rock-salt YBi (space group Fm-3m) / r2SCAN meta-GGA / unit-cell edge length a 6.322 angstrom / ρ<sub>calc</sub> 7.830 g/cc / mean NN distance 3.161 angstrom; vs observed: a = 6.261 Å
tetragonal LaScIn<sub>6</sub> (space group P4/mmm, No. 123), biaxial ε<sub>∥</sub> = +2.4%, (001) plane / DFT (PBEsol) / unit-cell edge length a 4.710 angstrom / c lattice constant 8.948 angstrom / ρ<sub>calc</sub> 7.300 g/cc / mean NN distance 3.205 angstrom / shortest In–neighbor distance in the first coordination shell 3.163 angstrom / longest center-to-vertex distance in the In coordination polyhedron 3.336 angstrom
Li2PdAl (space group F-43m) / DFT (PBE) / unit-cell edge length a 6.101 angstrom / ρ<sub>calc</sub> 4.308 g/cc / mean NN distance 2.642 angstrom; vs observed: a = 6.033 Å (diffraction)
hexagonal AlBNP (space group P-6m2, No. 187) / PBE+D3(BJ) / cell volume per atom 14.0 Å3/atom
rhombohedral SnSi<sub>13</sub> (space group R3, No. 146), in the GeSi<sub>13</sub> lattice / r2SCAN meta-GGA / computed lowest direct band-gap energy E<sub>dir</sub> 1.586 eV
cubic lanthanum hexaboride (space group Pm-3m, No. 221), at 6 GPa / r2SCAN meta-GGA / unit-cell edge length a 4.109 angstrom / ρ<sub>calc</sub> 4.877 g/cc / mean NN distance 1.836 angstrom / shortest B–neighbor distance in the first coordination shell 1.639 angstrom / longest center-to-vertex distance in the B coordination polyhedron 1.746 angstrom / relative volume variation -3.101 %; vs observed: LaB6 (CaB6 type, Pm-3m) at ambient pressure: a = 4.157 Å; LaB6 (Pm-3m) at ambient pressure: density = 4.71 g/cm³ (zone-refined, B:La = 5.75, 60 ppm C)
WO2, sheet / HSE06 hybrid DFT / conduction band minimum below the vacuum level 4.93 eV
rhombohedral In<sub>3</sub>AlO<sub>6</sub> (space group R3, No. 146), +5.4% [1-100]/[0001] shear strain / DFT (PBE) / computed energy gap 1.53 eV
monoclinic Li<sub>4</sub>MgZnSiGeO<sub>8</sub> (space group Pm, No. 6), at 6 GPa / PET-OMat-S (machine-learned potential) / cell volume per atom 10.2 Å3/atom
orthorhombic germanium dioxide (space group Fddd, No. 70) / DFT (PBEsol) / hole effective mass (harmonic mean over directions) 2.422 m_e
monoclinic Cs<sub>2</sub>Rb<sub>2</sub>Co<sub>2</sub>O<sub>5</sub> (space group C2/c, No. 15) / PBE+U / largest local magnetic moment (spin contribution) 2.880 Bohr magnetons
cubic Zr<sub>3</sub>Al (space group Pm-3n, No. 223) / PET-OMAD-S (machine-learned potential) / cell volume per atom 20.5 Å3/atom; vs observed: Zr3Al (Pm-3m): volume = 21.18 Å³/atom (diffraction)